Simulation summary

* ThCr2Si2-type CeNi2As2: r2SCAN formation energy from the elements -0.86 eV atom⁻¹
* α-AgGaO2: HSE06 computed energy gap 2.02 eV; vs measured: optical gap 2.38 eV (optical onset)
* TiPd3In (space group C2/c): r2SCAN magnetic moment per atom 0.00 μB/atom
* Mg4Hg (space group I4/m): r2SCAN shear modulus μ 13 GPa, modulus of elasticity in tension 35 GPa
* Fe5CoAl6 (space group P2/m), (20-1) surface: r2SCAN work function Φ 4.64 eV
* Tl2CdGeTe4 (space group I-42m): HSE06 computed energy gap 0.93 eV
* Sb2Se2S (space group Pnma): r²SCAN+rVV10 average volume per atom 27.2 Å3/atom
* Ca2SiB2O7 (space group P-421m): r2SCAN optical dielectric constant 2.99, lowest zone-center optical phonon frequency 154 cm^-1, max. Gamma-point phonon frequency (incl. LO/TO splitting) 1343 cm^-1
* Fe2ReAl (space group P4/mmm): r2SCAN bulk modulus B0 185 GPa
* A-site-ordered perovskite NdCu3Mn4O12, neutral V_O, O-rich: r2SCAN formation energy 3.05 eV
* bixbyite In2O3 (111) (space group Ia-3): r²SCAN+rVV10 semilocal electron affinity χ = E_vac − EC 5.29 eV, E_vac − E_VBM (semilocal DFT) 6.94 eV; vs measured: electron affinity 4.18 eV ((111) face, 300 K, photoemission); In2O3 (Ia-3): ionisation energy 8.15 eV
* Ca2TiO4 (111) (space group Pbam), atoms: as cut: G₀W₀@r²SCAN, with the vacuum from r²SCAN G₀W₀ ionisation potential (IP) 6.77 eV, electron affinity from one-shot GW 1.91 eV